{"formula": "Cs₂GeCl₅Br", "sg": "I4mm, No. 107", "case": "-0.8% uniaxial strain along [110]", "xc": "DFT-HSE06", "calculated band-gap energy [eV]": 3.23}
{"formula": "BaZn₂Si", "sg": "R3̄m, No. 166", "xc": "MACE-MPA-0 (machine-learned potential)", "remark": "without LO-TO splitting", "highest-frequency Γ mode without LO–TO splitting [cm-1]": 225}
{"formula": "DyRuAsO", "sg": "P4/nmm, No. 129", "case": "on the lattice of LaRuAsO", "xc": "DFT-PBEsol", "magnetic moment [μ_B/atom]": 1.22}
{"formula": "VPt", "sg": "P4/mmm", "xc": "DFT-HSE06", "V/N [Å³ per atom]": 13.8, "observed": "volume 14.08 Å³/atom (diffraction)"}
{"formula": "ordered Sn₀.₁Si₀.₄Ge₀.₅", "sg": "R3m, No. 160", "xc": "PET-MAD-S 1.6 (machine-learned potential)", "bulk modulus K [GPa]": 72}
{"formula": "ordered Si₀.₅Ge₀.₅SSe", "sg": "P1, No. 1", "xc": "PET-OMat-S (machine-learned potential)", "maximum phonon frequency at Γ (simulation cell) [cm-1]": 506.3, "mixing enthalpy with respect to Cc GeSSe and Cc SiSSe [meV/atom]": -4.688}
{"formula": "SrBe2P2", "sg": "P-3m1", "xc": "PET-OMat-S (machine-learned potential)", "stiffness matrix element C44 [GPa]": 50.60, "Poisson's ratio (Hill)": 0.198, "longitudinal sound velocity vl (polycrystalline) [km/s]": 6.761, "polycrystalline transverse sound velocity [km/s]": 4.149, "Debye temperature derived from elastic moduli [K]": 525.2}
{"formula": "PtTe", "sg": "R3̄m, No. 166", "case": "-1.6% biaxial strain in the (0001) plane", "xc": "HSE06+D3(BJ)", "calculated band-gap energy [eV]": 0.00, "observed": "unstrained PtTe (R-3m): band gap 0 eV (a metal, no gap)"}
{"formula": "ZrVSe₂Te₂", "sg": "P2/m, No. 10", "xc": "r²SCAN+rVV10", "V/N [Å³ per atom]": 25.7}
{"formula": "In₆WO₁₂", "sg": "R3̄, No. 148", "case": "-1.2% uniaxial strain along [0001]", "xc": "DFT-r2SCAN", "calculated minimum vertical band gap [eV]": 2.801}
{"formula": "RbAg₂H₃", "sg": "Immm, No. 71", "xc": "LMBJ", "effective mass of electrons [m0]": 0.39}
{"formula": "CaVZnF₆", "sg": "P312, No. 149", "xc": "DFT-PBEsol", "G_Hill [GPa]": 25.92, "E_VRH [GPa]": 70.10, "stiffness matrix element C11 [GPa]": 120.4, "stiffness matrix element C12 [GPa]": 72.87, "stiffness matrix element C13 [GPa]": 66.60, "stiffness matrix element C33 [GPa]": 81.84}
{"formula": "ZrPtCuSn", "sg": "F4̄3m, No. 216", "xc": "MACE-MPA-0 (machine-learned potential)", "formation energy from the elements [eV/atom]": -0.56}
{"formula": "FeTaO₄ (iron(III) tantalate)", "sg": "I4̄m2, No. 119", "case": "-3.6% biaxial strain in the (001) plane", "xc": "PBEsol+U", "largest local spin magnetic moment μ_spin [μB]": 4.184, "observed": "unstrained FeTaO4 (P42/mnm): ordered moment 2.96 μB (for Fe, 77 K)"}
{"formula": "Mg2Sn2Se3Te", "sg": "Cm", "case": "on the lattice of Mg2Pb2Se3Te", "xc": "MS0", "calculated band-gap energy [eV]": 0.64}
{"formula": "Ba₂RhTaO₆", "sg": "Fm3̄m, No. 225", "xc": "DFT-r2SCAN", "remark": "doubtful", "effective mass of electrons [m0]": 0.45}
{"formula": "In₄Ga₂AsP₃Sb₂", "sg": "P1, No. 1", "xc": "PET-OMAD-S (machine-learned potential)", "G_Hill [GPa]": 26.08, "E_VRH [GPa]": 67.76, "maximum phonon frequency at Γ (simulation cell) [cm-1]": 339.6, "mixing enthalpy with respect to Cm In₂GaAs₂Sb and Cm In₂GaP₂Sb [meV/atom]": -1.338, "Poisson's ratio (Hill)": 0.299, "empirical Vickers hardness estimate [GPa]": 3.938}
{"formula": "hexagonal close-packed titanium", "case": "-1.2% biaxial strain in the (10-10) plane", "xc": "EAM (force field)", "remark": "without LO-TO splitting", "highest-frequency Γ mode without LO–TO splitting [cm-1]": 329}
{"formula": "Ti₂PtPd", "sg": "Cmmm, No. 65", "xc": "DFT (LDA)", "V/N [Å³ per atom]": 14.6}
{"formula": "In₃AlN₃P", "sg": "P3m1, No. 156", "xc": "r²SCAN+SOC", "V/N [Å³ per atom]": 16.4}
{"formula": "BeCdZn₂Te₄", "sg": "P4̄m2, No. 115", "xc": "DFT-HSE06", "calculated band-gap energy [eV]": 2.26}
{"formula": "Sc₂CF₂", "sg": "R3̄m, No. 166", "xc": "HISS", "calculated minimum vertical band gap [eV]": 2.810}
{"formula": "Zr2CdC", "sg": "P63/mmc", "case": "on the lattice of Zr2InC", "xc": "DFT-r2SCAN", "density of states N(E) averaged over approximately EF ± 0.2 eV [states/eV per atom]": 0.611}
{"formula": "Pb₂SnSe₂Te", "sg": "P3̄m1, No. 164", "case": "+3% biaxial strain in the (10-10) plane", "xc": "rev-vdW-DF2", "lowest zone-centre optic mode frequency (negative when imaginary) [cm-1]": -49.25}